Calculated properties

tetragonal HoNi4Zn8 [I4/mmm, No. 139] | r2SCAN | average vacancy-set energy 1.13 eV
monoclinic Hf2Cr2C3 [C2/m, No. 12], without spin polarization | r2SCAN | theoretical density 10.20 g/cm³ | cohesive energy of the solid 6.62 eV atom⁻¹ | Fermi-level density of states 0.579 per eV per atom
rhombohedral Zr2PTe2 [R-3m, No. 166] | r²SCAN+D4 | modulus of rigidity 27 GPa | tensile modulus 67 GPa
anti-Th3P4-type La4Bi3 | r²SCAN+rVV10 | incompressibility 54 GPa
monoclinic Fe3Pt7 [C2/m, No. 12] | r2SCAN | average volume per atom 14.6 Å^3/atom
orthorhombic CaMoO3(101) | r²SCAN+U+rVV10 | surface energy 1.58 J/m^2
orthorhombic LaHf4N6 [Cmcm, No. 63] | r2SCAN | ΔEf -1.92 eV atom⁻¹
Mg2ZnSeS2 [Cmc21], interstitial Be | the study of a defect in DD-RSH-CAM (with r²SCAN's lattice and size correction) | DD-RSH-CAM donor ionization energy 1.27 eV | deepest defect level from the nearest band edge (DD-RSH-CAM) 1.48 eV
trigonal Sr2SeBr2 [P-3m1, No. 164], Sc dopant on a Sr site | the study of a defect in HSE06 (with r²SCAN+rVV10's lattice and size correction) | HSE06 donor ionization energy 1.15 eV | HSE06 energy separation between the deepest defect level and the nearest band edge 1.15 eV
chalcopyrite BeSnAs2 | py-sc-fermi, on r²SCAN's energies with HSE06's band edges | Fermi level relative to the VBM at 700 K 0.30 eV | log10 of the free hole concentration in cm⁻³ at 700 K 17.6
hexagonal Y2Pt7Ga12 [P-6, No. 174] | r2SCAN | magnetization M 0.00 Bohr magnetons per atom
monoclinic Tl2Pb2Se3 [C2/m, No. 12] | G0W0 from r²SCAN (with r²SCAN's spin-orbit coupling added) | calculated minimum direct band gap (G0W0+SOC) 0.98 eV | calculated offset of the smallest direct gap above the band gap in G0W0 with SOC 0.30 eV
orthorhombic Pd6Au5As [Immm, No. 71] | r2SCAN | magnetization M 0.00 Bohr magnetons per atom
GeSiON2 [Cm] | r2SCAN | average volume per atom 12.7 Å^3/atom
trigonal Sc2In4O9 [P-3c1, No. 165] | r2SCAN | surface oxygen vacancy formation energy 3.39 eV
tetragonal Ho2NiIn [P4/mmm, No. 123] | r2SCAN | average vacancy-set energy 0.98 eV
tetragonal BeAl2SiN4 [I-4, No. 82] | HSE06+D3 | average volume per atom 9.1 Å^3/atom
Ni3RhGe2 [Pmc21], (011) surface, no spin | r2SCAN | surface energy 1.78 J/m^2
6H-Ba3SrTa2O9 | r2SCAN | average volume per atom 16.5 Å^3/atom; vs observed: volume 16.35 Å³/atom (diffraction)
tetragonal Ti2WO6 [P42/mnm, No. 136] | r2SCAN | ΔEf -2.86 eV atom⁻¹
wurtzite-derived Mg2SbN3(100) [Cmc21, No. 36] | r²SCAN+rVV10 | ionization potential 5.07 eV
triclinic Cd7Si8SbAs4P12 [P1, No. 1] | r²SCANh | ΔEf -0.19 eV atom⁻¹
tetragonal SrPdGe3(100) [I4mm, No. 107] | r2SCAN | work function 3.82 eV
monoclinic HgCd2Te3(010) [Cc, No. 9] | r²SCAN+rVV10 | EA (semi-local DFT) 4.61 eV | semi-local DFT ionization potential (IP) 5.32 eV